{"formula": "Sr4Mg2BiAsSb2", "sg": "Pm, no. 6", "xc": "DFT-PBEsol", "ΔHf [eV atom⁻¹]": -0.86}
{"formula": "RuGe2", "sg": "I4/mcm, no. 140", "xc": "DFT-PBEsol", "Debye temperature (elastic) [K]": 405.7}
{"formula": "ordered In0.5Ga0.5As0.75Sb0.25", "sg": "P3m1, no. 156", "xc": "DFT-r2SCAN", "min. optical phonon freq. at Γ (imag. as negative) [cm⁻¹]": 30.73}
{"formula": "KLa2FeO6", "sg": "R-3, no. 148", "xc": "DFT-PBEsol", "maximum spin magnetic moment on a single atom [Bohr magnetons]": 2.187}
{"formula": "ordered NaAl0.5Ga0.5S2", "sg": "I-4, no. 82", "xc": "OFR2", "cell volume per atom [Å3/atom]": 22.1}
{"formula": "Ta2Nb", "sg": "I4/mmm, no. 139", "xc": "DFT-PBEsol", "cell volume per atom [Å3/atom]": 17.6}
{"formula": "Ba2Ca2As2O", "sg": "I4/mmm", "xc": "SevenNet-0 (machine-learned potential)", "min. optical phonon freq. at Γ (imag. as negative) [cm⁻¹]": 53.16}
{"formula": "Nb3MoCo2", "sg": "Fmm2, no. 42", "xc": "DFT-PBEsol", "min. optical phonon freq. at Γ (imag. as negative) [cm⁻¹]": 125.6, "e-ph coupling constant": 0.497, "mean free path of electrons at 300 K [nm]": 2.825}
{"formula": "PbHgSn2Se4", "sg": "C2/m", "xc": "DFT-PBEsol", "cell volume per atom [Å3/atom]": 25.9}
{"formula": "HfAu2Zn", "sg": "P4/mmm, no. 123", "xc": "DFT-r2SCAN", "cell volume per atom [Å3/atom]": 17.3}
{"formula": "NbWTiC3", "sg": "Amm2, no. 38", "xc": "DFT-PBEsol", "density of states N(E) averaged over approximately EF ± 0.2 eV [states/eV per atom]": 0.661, "modulus of rigidity (Hill average) [GPa]": 101.1, "Young's modulus E in the Hill approximation [GPa]": 271.9, "isotropically averaged Drude plasma energy [eV]": 3.720, "directionally averaged resistivity–mean free path product [10⁻¹⁶ Ω m²]": 11.20, "VRH Poisson's ratio": 0.345}
{"formula": "Ba4Sn3O10", "sg": "I4/mmm, no. 139", "xc": "DFT-r2SCAN", "cell volume per atom [Å3/atom]": 15.1}
{"formula": "TlLiCd3O4", "sg": "Cm, no. 8", "xc": "DFT-r2SCAN", "min. optical phonon freq. at Γ (imag. as negative) [cm⁻¹]": -26.96}
{"formula": "Ti4RhAu7", "sg": "C2/m", "xc": "PET-OMat-S (machine-learned potential)", "bulk elastic modulus [GPa]": 146}
{"formula": "MgCu2SiS4", "sg": "I-42m", "xc": "DFT-r2SCAN", "conduction-band effective mass [m_0]": 0.28}
{"formula": "In2Al5As5Sb2", "sg": "R3m, no. 160", "xc": "DFT-PBEsol", "shear sound speed (polycrystalline) [km/s]": 2.658, "Debye temperature (elastic) [K]": 297.4}
{"formula": "cubic distrontium silicide", "case": "-1.6% biaxial strain in the (001) plane", "xc": "GAM", "cell volume per atom [Å3/atom]": 35.2, "expt.": "unstrained Sr2Si (Pnma): volume 33.35 Å³/atom (diffraction)"}
{"formula": "Mg3Zn4S5Se2", "sg": "R3m, no. 160", "case": "+1.2% shear strain between [0001] and [11-20]", "xc": "optB86b-vdW", "computed direct gap Eg,dir [eV]": 1.791}
{"formula": "MnFe2Pb3", "sg": "Cmmm, no. 65", "xc": "MS1", "density of states N(E) averaged over approximately EF ± 0.2 eV [states/eV per atom]": 0.455, "spin polarization near EF [%]": 5.01, "maximum spin magnetic moment on a single atom [Bohr magnetons]": 3.688}
{"formula": "Sn3Si11", "sg": "R3m, no. 160", "xc": "PET-OMAD-S (machine-learned potential)", "elastic stiffness constant C44 [GPa]": 31.12, "VRH Poisson's ratio": 0.286, "Vickers hardness (empirical model) [GPa]": 5.449, "longitudinal sound velocity vl (polycrystalline) [km/s]": 5.901, "shear sound speed (polycrystalline) [km/s]": 3.228, "Debye temperature (elastic) [K]": 378.1}
{"formula": "ordered In0.6Al0.4P0.2As0.8", "sg": "R3m, no. 160", "xc": "DFT-HSE06", "computed bandgap [eV]": 1.22}
{"formula": "SbN9", "sg": "R-3", "case": "at 4 GPa", "xc": "rVV10", "remark": "without LO-TO splitting", "highest-frequency Γ mode without LO–TO splitting [cm⁻¹]": 2124}
{"formula": "aluminum phosphate (AlPO4)", "sg": "P2_1, no. 4", "case": "+2.4% biaxial strain in the (001) plane, other dimensions held", "xc": "HISS", "min. optical phonon freq. at Γ (imag. as negative) [cm⁻¹]": 12.74}
{"formula": "RuAu", "sg": "P4/nmm, no. 129", "xc": "PET-OMat-S (machine-learned potential)", "min. optical phonon freq. at Γ (imag. as negative) [cm⁻¹]": 58.90}
{"formula": "tetragonal rutile tin dioxide", "xc": "DFT-r2SCAN", "remark": "without LO-TO splitting", "highest-frequency Γ mode without LO–TO splitting [cm⁻¹]": 765, "expt.": "highest zone-centre phonon 781 cm⁻¹ (Raman)"}
{"formula": "Fe", "sg": "Fm-3m", "case": "at 7.5 GPa", "xc": "DFT-PBEsol", "remark": "doubtful", "bulk elastic modulus [GPa]": 354, "expt.": "Fe (Im-3m) at ambient pressure: bulk modulus 168.3 GPa (300 K)"}
{"formula": "CsLuTe2", "sg": "R-3m, no. 166", "xc": "AM05", "mh* (harmonic average over directions) [m_0]": 0.292}
{"formula": "zinc oxide (ZnO)", "sg": "P6_3mc, no. 186", "case": "+1% biaxial strain in the (11-20) plane", "xc": "DFT-r2SCAN", "elastic strain energy [meV per atom]": 1.449, "average in-plane normal stress (+ tensile, − compressive) [GPa]": 1.997}
{"formula": "MgCd3Hg2S6", "sg": "P3m1", "xc": "HISS+SOC", "conduction-band effective mass [m_0]": 0.18}
{"formula": "B2 PdCu", "sg": "Pm-3m, no. 221", "xc": "DFT-r2SCAN", "cell volume per atom [Å3/atom]": 13.2, "expt.": "volume 13.34 Å³/atom (diffraction)"}
{"formula": "bismuth antimonate (BiSbO4)", "sg": "Cmc2_1, no. 36", "xc": "DFT-PBEsol", "cell volume per atom [Å3/atom]": 13.3, "expt.": "BiSbO4 (C2/c): volume 12.86 Å³/atom (293 K, diffraction)"}
{"formula": "Cu3Al", "sg": "I4/mmm", "xc": "DFT-HSE06", "remark": "without LO-TO splitting", "highest-frequency Γ mode without LO–TO splitting [cm⁻¹]": 278}